- fluorite-type AuIn2: DFT-r2SCAN calculated VBM–CBM gap 0.0 eV; vs experimental value: band gap 0 eV (a metal, no gap)
- LaRhAs (#109): DFT-r2SCAN calculated VBM–CBM gap 0.0 eV
- O3-NaCrO2 (R-3m): r2SCAN+U calculated VBM–CBM gap 3.4 eV
- SrTiGeO5 (#14): DFT-r2SCAN calculated VBM–CBM gap 3.4 eV
- Ca4As2S (#122): DFT-r2SCAN calculated VBM–CBM gap 2.0 eV
- Sr2InReO6 (#14): DFT-r2SCAN calculated VBM–CBM gap 0.1 eV
- melilite-type Eu2MgSi2O7: DFT-r2SCAN calculated VBM–CBM gap 0.2 eV
- gillespite-type BaCrSi4O10: r2SCAN+U calculated VBM–CBM gap 3.2 eV
- Ag2MgScF7 (#44): DFT-r2SCAN calculated VBM–CBM gap 2.5 eV
- Rb2Sr(SeO4)2 (R-3m): DFT-r2SCAN calculated VBM–CBM gap 4.8 eV
- K2LiBO3 (#5): DFT-r2SCAN calculated VBM–CBM gap 4.5 eV
- Pb3Zn3(TeO6)(PO4)2 (#150): DFT-r2SCAN calculated VBM–CBM gap 3.8 eV; vs experimental value: band gap 4.9 eV (trigonal)
- YbCuAl (#189): DFT-r2SCAN calculated VBM–CBM gap 0.0 eV; vs experimental value: band gap 0 eV (a metal, no gap)
- Bi2Cu2O2TeSe (#99): DFT-r2SCAN calculated VBM–CBM gap 0.2 eV
- Ba3GeO4 (#31): DFT-r2SCAN calculated VBM–CBM gap 2.9 eV
- Pd3V2S8 (#164): r2SCAN+rVV10 calculated VBM–CBM gap 1.0 eV